{"formula": "Mo2P", "sg": "No. 58", "xc": "DFT (r2SCAN)", "bulk modulus [GPa]": 246}
{"formula": "La5Al4Br4", "sg": "No. 140", "xc": "r2SCAN+rVV10", "bulk modulus [GPa]": 53}
{"formula": "Ag2SiS3", "sg": "No. 36", "xc": "r2SCAN+rVV10", "bulk modulus [GPa]": 58}
{"formula": "Sr8O7", "sg": "No. 225", "xc": "r2SCAN+rVV10", "bulk modulus [GPa]": 81}
{"formula": "RbHf6N7", "sg": "No. 156", "xc": "DFT (r2SCAN)", "bulk modulus [GPa]": 197}
{"formula": "TiWB2", "sg": "Amm2", "xc": "DFT (r2SCAN)", "bulk modulus [GPa]": 295}
{"formula": "AgIn5Hf2(BO3)8", "sg": "No. 148", "xc": "DFT (r2SCAN)", "bulk modulus [GPa]": 141}
{"formula": "Y2Ru3Si3", "sg": "No. 129", "xc": "DFT (r2SCAN)", "bulk modulus [GPa]": 133}
{"formula": "VSbO5", "sg": "Pnma", "xc": "r2SCAN+U", "bulk modulus [GPa]": 65}
{"formula": "TiCoGe", "sg": "No. 189", "xc": "DFT (r2SCAN)", "bulk modulus [GPa]": 168}
{"formula": "CaSe", "sg": "No. 194", "xc": "DFT (r2SCAN)", "bulk modulus [GPa]": 51, "measured": "CaSe (Fm-3m): bulk modulus = 51 GPa (equation of state)"}
{"formula": "Rb4Nb12O19", "sg": "No. 139", "xc": "DFT (r2SCAN)", "bulk modulus [GPa]": 138}
{"formula": "CsIr2Si2", "sg": "I4/mmm", "xc": "r2SCAN+rVV10", "bulk modulus [GPa]": 53}
{"formula": "LiMoO3", "sg": "No. 2", "xc": "r2SCAN+rVV10", "bulk modulus [GPa]": 98}
{"formula": "Ba2Sc4Os2SnGe", "sg": "Pmma", "xc": "DFT (r2SCAN)", "bulk modulus [GPa]": 51}
{"formula": "KAg23Ni7InF48", "sg": "No. 1", "xc": "r2SCAN+U", "bulk modulus [GPa]": 72}
{"formula": "Be3TaN3", "sg": "No. 187", "xc": "DFT (r2SCAN)", "bulk modulus [GPa]": 258}
{"formula": "Mn4Fe10Si4Bi5", "sg": "Cmmm", "xc": "DFT (r2SCAN)", "bulk modulus [GPa]": 73}
{"formula": "Ca3ZnO4", "sg": "No. 152", "xc": "DFT (r2SCAN)", "bulk modulus [GPa]": 112}
{"formula": "CaNi3O6", "sg": "No. 176", "xc": "r2SCAN+U+rVV10", "bulk modulus [GPa]": 123}
{"formula": "VWSb", "sg": "P4/nmm", "xc": "DFT (r2SCAN)", "bulk modulus [GPa]": 73}
{"formula": "NaSnP", "sg": "No. 164", "xc": "r2SCAN+rVV10", "bulk modulus [GPa]": 37}
{"formula": "V2Si4O13", "sg": "C2", "xc": "r2SCAN+U", "bulk modulus [GPa]": 53}
{"formula": "ScCu4P2", "sg": "No. 136", "xc": "DFT (r2SCAN)", "bulk modulus [GPa]": 141}